Calculated properties

At the r²SCAN+rVV10 level, monoclinic Y₂CuO₂Cl₃ in P2₁/m, No. 11 shows a volume of 19.5 Å³/atom.
At the r²SCAN level, FeB-type HfSi in Pnma, No. 62 shows a volume of 16.9 Å³/atom. In experiments on HfSi (Pnma), the volume is 16.97 Å³/atom (diffraction).
At the r²SCAN level, trigonal Rb₂HfF₆ in P3̄m1, No. 164 shows a volume of 17.1 Å³/atom. As measured, it has a volume of 17.43 Å³/atom (diffraction).
According to r²SCAN, rhombohedral Ca₃Mg₂Bi₂Te₂ in R3̄m, No. 166 has a volume of 31.2 Å³/atom.